{"compound": "Pb2AlTaO6", "space_group": "P4/mmm", "method": "HSE06@PBE", "calculated lowest direct band-gap energy E_dir [eV]": 2.912}
{"compound": "SnHfGe2O8", "space_group": "Cmm2", "system": "(010) in-plane biaxial strain of +2.4%", "method": "PBEsol", "calculated lowest direct band-gap energy E_dir [eV]": 1.274}
{"compound": "NiAs-type magnesium selenide", "method": "PBE", "calculated lowest direct band-gap energy E_dir [eV]": 2.254, "lab value": "MgSe (zincblende, F-43m): band gap = 4.0 eV"}
{"compound": "In2Sc5N7", "space_group": "I4/mmm", "system": "at p = 6 GPa", "method": "r2SCAN+rVV10", "calculated lowest direct band-gap energy E_dir [eV]": 0.548}
{"compound": "WS2 (tungsten disulfide)", "space_group": "P63/mmc", "system": "+3.6% biaxial strain parallel to (0001), zero out-of-plane strain", "method": "LDA", "calculated lowest direct band-gap energy E_dir [eV]": 1.396, "lab value": "unstrained WS2 (P63/mmc): smallest direct gap = 2.0 eV (300 K, A exciton transition energy, exciton binding not added)"}
{"compound": "LaCuOTe (lanthanum copper oxytelluride)", "space_group": "P4/nmm", "method": "PBE", "calculated lowest direct band-gap energy E_dir [eV]": 1.230, "lab value": "band gap = 2.31 eV (298 K, bulk sample)"}
{"compound": "Y3GaSb4", "space_group": "P3m1", "system": "at 8 GPa", "method": "PBE", "calculated lowest direct band-gap energy E_dir [eV]": 0.271}
{"compound": "Sn6MgZnO8", "system": "sheet, +2% biaxial strain in its plane", "method": "HSE06", "calculated lowest direct band-gap energy E_dir [eV]": 3.601}
{"compound": "GaSe (gallium selenide)", "space_group": "P-6m2", "method": "HSE06@PBE", "calculated lowest direct band-gap energy E_dir [eV]": 1.496, "lab value": "smallest direct gap = 2.02 eV (2H epsilon layered hexagonal, 300 K, optical absorption)"}
{"compound": "BeTe", "space_group": "F-43m", "method": "HSE06", "calculated lowest direct band-gap energy E_dir [eV]": 4.472, "lab value": "smallest direct gap = 4.1 eV (zinc blende, 300 K, optical reflection)"}
{"compound": "Sr2ZrPbO6", "space_group": "P4/mmm", "system": "on the lattice of Ba2ZrPbO6", "method": "PBEsol", "calculated lowest direct band-gap energy E_dir [eV]": 1.495}
{"compound": "YSc2Ga3N6", "space_group": "C2", "system": "+0.5% biaxial strain in the (010) plane", "method": "vdW-DF2", "calculated lowest direct band-gap energy E_dir [eV]": 1.684}
{"compound": "Ta2O5 (tantalum pentoxide)", "space_group": "Pmmn", "method": "HSE06@PBE", "calculated lowest direct band-gap energy E_dir [eV]": 4.545, "lab value": "Ta2O5 (Amm2): band gap = 4.0 eV (powder, diffuse reflectance)"}
{"compound": "GaIn2PSb2", "space_group": "I-4m2", "system": "-1% strain applied along the [001] axis", "method": "PBE0", "calculated lowest direct band-gap energy E_dir [eV]": 1.041}
{"compound": "LiNbO3-type zinc metagermanate", "space_group": "R3c", "method": "GW (G₀W₀@PBE)", "calculated lowest direct band-gap energy E_dir [eV]": 2.988}
{"compound": "BiSbSe4", "space_group": "Cmcm", "method": "SCAN", "calculated lowest direct band-gap energy E_dir [eV]": 0.494}
{"compound": "alpha-lithium nitride", "system": "(10-10) in-plane biaxial strain of -3%", "method": "PBE0", "calculated lowest direct band-gap energy E_dir [eV]": 3.184}
{"compound": "PbSrZr2O6", "space_group": "Cm", "method": "PBEsol", "calculated lowest direct band-gap energy E_dir [eV]": 3.623}
{"compound": "In2AlGaSSe3", "space_group": "P3m1", "method": "PBE+D3(BJ)", "calculated lowest direct band-gap energy E_dir [eV]": 0.638}
{"compound": "Sr2ZrTiO6", "space_group": "P4/mmm", "method": "PBEsol+U", "calculated lowest direct band-gap energy E_dir [eV]": 2.694}
{"compound": "paraelectric cesium dihydrogen phosphate", "system": "(001) in-plane biaxial strain of -1.5%", "method": "HSE06@PBE", "calculated lowest direct band-gap energy E_dir [eV]": 7.059}
{"compound": "SnTiSi2O8", "space_group": "Pmmm", "system": "on the lattice of SnGeSi2O8", "method": "HSE06", "calculated lowest direct band-gap energy E_dir [eV]": 3.116}
{"compound": "Zr5S9Se", "space_group": "P3m1", "method": "PBE+D3(BJ)", "calculated lowest direct band-gap energy E_dir [eV]": 0.990}
{"compound": "VTaO5", "space_group": "I4mm", "method": "PBEsol", "remark": "doubtful: the gap is so narrow that the bands may be crossed or inverted", "calculated lowest direct band-gap energy E_dir [eV]": 0.144}